DFT results

compound & space group & case & method & remark & result & measured \\
\hline
BaCa$_{2}$SeO$_{6}$ & R-3, #148 & +2% biaxial strain in (0001), no Poisson relaxation & PBEsol & - & energy relative to the unstrained structure 8.150 meV atom⁻¹; direction-averaged in-plane stress σ$_{ip}$ (positive for tension) 4.760 GPa & - \\
CsNaMg$_{2}$Sb$_{2}$ & P-3m1, #164 & - & HSE06 & - & min. optical phonon freq. at Γ (imag. as negative) 45.55 cm^-1 & - \\
InGaSb2 & Cm & - & r²SCAN & - & average volume per atom 31.9 Å3/atom & - \\
MgCdZnS$_{3}$ & P1, #1 & cell parameters taken from MgCdZnSe$_{3}$ & PBEsol & - & calculated band gap 1.53 eV & - \\
CaAuP & Cmcm, #63 & - & HSE06 & - & average volume per atom 20.9 Å3/atom & CaAuP (P63/mmc): volume 20.47 Å³/atom (diffraction) \\
In2AlN3 & P3m1 & -2% biaxial strain in the (0001) plane & r²SCAN & - & (0001) out-of-plane strain 1.102 % & - \\
Au$_{2}$S & Pn-3m, #224 & at 2 gigapascals & PBEsol & without LO-TO splitting & highest-frequency Γ mode without LO–TO splitting 424 cm^-1 & - \\
CoBr3 & C2/m & - & evGW0@r2SCAN & - & calculated minimum direct band gap 2.853 eV & - \\
BaAl2Se2Te2 & Cccm & +1% uniaxial strain along [100] & DD-r2SCANH+SOC & - & calculated band gap 3.38 eV & - \\
CuHg$_{2}$GaSe$_{4}$ & I-4, #82 & - & LDA & - & ΔH$_{f}$ -0.32 eV/atom & - \\
ZnTl$_{2}$SnAs$_{4}$ & I-42m, #121 & - & MACE-MPA-0 (machine-learned potential) & without LO-TO splitting & highest-frequency Γ mode without LO–TO splitting 195 cm^-1 & - \\
La5YIn2N2 & I4/mmm & - & r²SCAN & - & density ρ 6.558 g cm⁻³; average nearest-neighbor distance 2.720 angstrom; unit-cell edge length a 7.250 angstrom; length of lattice vector c 10.03 angstrom; mean distance between the yttrium site and the 2 closest atoms 2.373 angstrom & - \\
GeBiF5 & C2/c & - & PBEsol & without LO-TO splitting & highest-frequency Γ mode without LO–TO splitting 493 cm^-1 & - \\
La$_{2}$WN$_{4}$ & Fddd, #70 & - & GW (G0W0@HSE06) & - & calculated band gap 2.51 eV & - \\
BaCaCuAg & Amm2, #38 & cell parameters taken from BaCaAuAg & PBEsol & - & D(E) averaged from about 0.2 eV below to about 0.2 eV above E$_{F}$ 0.639 states/eV per atom; average electron speed at the Fermi level 4.414 10⁵ m/s; orientationally averaged unscreened plasma frequency 3.772 eV; mean ρ$_{0}$ × λ over crystal directions 17.75 10⁻¹⁶ Ω m² & - \\
ZrCr2SiC4 & P3m1 & - & MACE-MPA-0 (machine-learned potential) & - & average volume per atom 12.0 Å3/atom & - \\
NbWB$_{2}$ & Pmc2$_{1}$, #26 & - & r²SCAN & - & average volume per atom 10.8 Å3/atom & - \\
Ge$_{2}$Bi$_{2}$S$_{5}$ & R3m, #160 & - & HSEsol & doubtful: the gap is so narrow that the bands may be crossed or inverted & calculated minimum direct band gap 0.313 eV & - \\
MgB$_{2}$Se$_{4}$ & I4/m, #87 & - & PBEsol & - & electron effective mass 0.48 m₀ & - \\
Fe$_{2}$NiB$_{2}$ & P2/m, #10 & - & PET-OMat-S (machine-learned potential) & - & average volume per atom 8.7 Å3/atom & - \\
BaCuPF & P4/nmm, #129 & cell parameters taken from BaMnPF & HSE06 & - & D(E) averaged from about 0.2 eV below to about 0.2 eV above E$_{F}$ 0.321 states/eV per atom & - \\
ZnAg$_{2}$SiTe$_{4}$ & I-42m, #121 & - & PBEsol & - & average volume per atom 29.1 Å3/atom & - \\
ZrNb4 & C2/m & - & HSE06 & - & average volume per atom 18.8 Å3/atom & - \\
ScCu$_{4}$Ga & F-43m, #216 & - & PET-OMAD-S (machine-learned potential) & - & ΔH$_{f}$ -0.29 eV/atom & - \\